Simulation summary

compound	symmetry	case	theory	remark	result	experiment
NiSO4·H2O	C2/c, No. 15	-	BLYP, Reuss's bound, as under hydrostatic pressure	-	bulk modulus K 52 GPa	bulk modulus = 63.4 GPa (single crystal, single-crystal XRD in a diamond-anvil cell to 2.3 GPa)
MgO	Fm-3m	-	B3LYP	-	long-wavelength transverse optical (TO) phonon frequency 372 1/cm	zone-centre TO phonon = 396.1 cm⁻¹ (infrared refractive index analysis)
chalcopyrite copper gallium diselenide	-	using the r²SCAN-relaxed structure	HSE06 with spin-orbit coupling	-	calculated Eg^dir 1.29 eV	band gap = 1.64 eV (chalcopyrite, direct)
ZrSiS (zirconium silicon sulfide)	P4/nmm, No. 129	-	HSE06+D3	-	polycrystalline shear modulus G 113 GPa; isotropic Young's modulus 274 GPa; isotropic Poisson's ratio 0.206; C11 303 GPa; C12 86.1 GPa; C13 85.3 GPa	-
LaB6	Pm-3m	-	B3LYP	-	mean atomic volume 10.3 Å³ per atom	volume = 10.26 Å³/atom (diffraction)
CsSnI3 (cesium tin iodide)	Pnma, No. 62	-	PBE+D3	it relaxed far from the starting structure	mean atomic volume 45.9 Å³ per atom	volume = 43.59 Å³/atom (300 K, diffraction)
orthorhombic strontium hafnate	Pnma, No. 62	-	rVV10	-	calculated electronic band gap 4.20 eV	SrHfO3 (Pnma): band gap = 6.1 eV (film, spectroscopic ellipsometry)
cubic CoSe2	Pa-3	-	revPBE+D3	-	lattice parameter a 5.740 Å	a = 5.86 Å (cP12)
Ag2 Ge1 In2 Se6	Cc, No. 9	-	HSE06+D3	-	mean atomic volume 25.1 Å³ per atom	volume = 25.76 Å³/atom (diffraction)
bixbyite indium oxide	Ia-3, No. 206	-	vdW-DF3-opt2	-	calculated Eg^dir 0.99 eV	band gap = 2.6 eV
alpha-lanthanum sulfide	-	-	r2SCAN0	-	calculated electronic band gap 2.66 eV	La2S3 (phase not stated): band gap = 2.7 eV
B4 Be4 Na2 O11	P1, No. 1	-	optB86b-vdW	-	calculated Eg^dir 5.00 eV	-